Calculated properties

r²SCAN gives AgCu2Sn [Ama2, no. 40] an electron-phonon coupling parameter of 0.394 and an electron mean free path (EMFP) at 300 K of 10.97 nm. r²SCAN gives PdCu4In [F-43m] an electron-phonon coupling parameter of 0.353 and an electron mean free path (EMFP) at 300 K of 10.25 nm. r²SCAN predicts that PtAu [Pmmn, no. 59] has an electron-phonon coupling parameter of 0.386 and an electron mean free path (EMFP) at 300 K of 12.38 nm. PBEsol predicts that ZrTaMo2 [Fm-3m, no. 225] has an electron-phonon coupling parameter of 0.670 and an electron mean free path (EMFP) at 300 K of 5.333 nm. Experiment gives LaO (Fm-3m) an electron–phonon coupling constant of 0.68 (polycrystal, by McMillan's formula, McMillan equation). r²SCAN predicts that rock-salt lanthanum monoxide (remark: doubtful) has an electron-phonon coupling parameter of 1.164 and an electron mean free path (EMFP) at 300 K of 2.731 nm. r²SCAN gives Mo2WAl [Fm-3m, no. 225] (remark: doubtful: two programs disagree under PBEsol) an electron-phonon coupling parameter of 0.541. r²SCAN predicts that LaCuGaAl2 [Imm2, no. 44] (cell parameters taken from LaPdGaAl2) has an electron-phonon coupling parameter of 0.391 and an electron mean free path (EMFP) at 300 K of 10.57 nm. r²SCAN gives La4CSeS2 [P2/m, no. 10] an electron-phonon coupling parameter of 0.485 and an electron mean free path (EMFP) at 300 K of 4.885 nm.